Simulation summary

With GGA-PBEsol, we obtain for rhombohedral Hg3Zn4S5Se2 in #160 a volume of 22.6 Å³/atom.

With r2SCAN meta-GGA, we obtain for tetragonal TiNbN2 in #123 (biaxially strained by +1.6% in the (001) plane) a volume of 10.4 Å³/atom.

When InP (F-43m) is measured, the volume is 25.41 Å³/atom (diffraction). Calculations on rocksalt indium phosphide with HSE06 hybrid DFT yield a volume of 20.5 Å³/atom.

Calculations on orthorhombic Ta4CoCu3Al4 in #38 (at 5 gigapascals) with r2SCAN meta-GGA yield a volume of 13.9 Å³/atom.

Calculations on tetragonal Ag2TcFCl5 in #107 with r2SCAN meta-GGA yield a volume of 23.4 Å³/atom.

Calculations on VAu3 in I4/mmm with MACE-MPA-0 (machine-learned potential) (remark: not the ground state) yield a volume of 17.2 Å³/atom.

With DFT-LDA, we obtain for rhombohedral CaSnC2O6 in #148 (biaxially strained by -1.5% in the (0001) plane) a volume of 12.5 Å³/atom.

With GGA-PBEsol, we obtain for tetragonal Y5NiSe4 in #87 (biaxially strained by +1.6% in the (001) plane) a volume of 23.4 Å³/atom.

With r2SCAN meta-GGA, we obtain for orthorhombic BaSiOSe2 in #19 a volume of 25.4 Å³/atom.

Calculations on tetragonal Au3Al in #140 with GGA-PBEsol yield a volume of 16.5 Å³/atom.

With SevenNet-l3i5 (machine-learned potential), we obtain for orthorhombic BaScCuSe3 in #63 (uniaxial [100] strain of -3%) a volume of 24.2 Å³/atom.

Calculations on trigonal La2Au6Al in #164 with GGA-PBEsol yield a volume of 20.9 Å³/atom.

With GGA-PBEsol, we obtain for hexagonal MgZrTe2 in #194 a volume of 24.7 Å³/atom.

Calculations on tetragonal Pd4Mg3Al in #123 (P4/mmm-type order, 33% pairs of dissimilar atoms) with mBEEF yield a volume of 15.1 Å³/atom.

Calculations on trigonal InGa7Te2Se6 in #156 (biaxially strained by +0.8% in the (0001) plane) with rev-vdW-DF2 yield a volume of 27.3 Å³/atom.

With HSE06 hybrid DFT, we obtain for cubic LaSn in #221 a volume of 31.1 Å³/atom.

With r²SCAN+D3(BJ), we obtain for TeCl in P-1 a volume of 29.5 Å³/atom.

Experimentally, P (Cmce) at ambient pressure has a volume of 19.03 Å³/atom (293 K, diffraction). Calculations on orthorhombic P (phosphorus) in #69 (at 3 gigapascals) with optB86b-vdW yield a volume of 14.4 Å³/atom.

With r2SCAN meta-GGA, we obtain for orthorhombic La4NbSe2S in #69 a volume of 28.3 Å³/atom.

Calculations on monoclinic InBrF in #12 with PET-OMat-S+D3(BJ) (machine-learned potential) yield a volume of 25.8 Å³/atom.

Calculations on trigonal Y3TiSn2N2 in #156 with r²SCAN+SOC yield a volume of 19.0 Å³/atom.

Calculations on BaSiO3 in P212121 (-1.2% biaxial strain in the (100) plane) with rigid-ion Morse (force field) yield a volume of 16.2 Å³/atom.

With r2SCAN meta-GGA, we obtain for orthorhombic ZrMoSi in #62 a volume of 16.9 Å³/atom.

With HSE06 hybrid DFT, we obtain for orthorhombic MgCdHg2Se4 in #38 a volume of 28.6 Å³/atom.

In the lab, As2O3 (P21/c) shows a volume of 15.30 Å³/atom (diffraction). With SCAN+rVV10, we obtain for rhombohedral As2O3 (arsenic trioxide) in #160 a volume of 17.7 Å³/atom.

With GGA-PBEsol, we obtain for AuCu2Al in P4/mmm a volume of 13.5 Å³/atom.

Calculations on ε-cobalt monosilicide (uniaxial [111] strain of +1%) with GGA-PBEsol yield a volume of 10.6 Å³/atom.

Calculations on MgGeTeO6 in P312 with SCAN yield a volume of 10.7 Å³/atom.

With GGA-PBEsol, we obtain for rhombohedral Pb4ZnS5 in #166 a volume of 23.5 Å³/atom.

Calculations on tetragonal Pt2Si3 in #116 with r2SCAN meta-GGA yield a volume of 15.5 Å³/atom.

Calculations on orthorhombic Ti2I3Br3 in #38 with rev-vdW-DF2 yield a volume of 31.7 Å³/atom.

In the lab, Al (Fm-3m) shows a volume of 16.41 Å³/atom (diffraction). With HSE12s, we obtain for rhombohedral Al (aluminum) in #166 a volume of 16.4 Å³/atom.